{"formula": "cubic CaVO3", "xc": "HSE", "calculated bandgap energy [eV]": 0.0}
{"formula": "tetragonal MoIr3Pt4", "sg": "I4/mmm", "xc": "r2SCAN-L", "calculated bandgap energy [eV]": 0.0}
{"formula": "cubic CrMn2Co", "sg": "Fm-3m", "case": "+2.4% isotropic strain within the (110) plane", "xc": "r²SCAN", "calculated bandgap energy [eV]": 0.0}
{"formula": "hexagonal KSrCO3F", "sg": "P-6m2", "xc": "GGA-PBEsol", "calculated bandgap energy [eV]": 4.2, "experiment": "optical gap 6.36 eV (single crystal, UV transmission cut-off wavelength)"}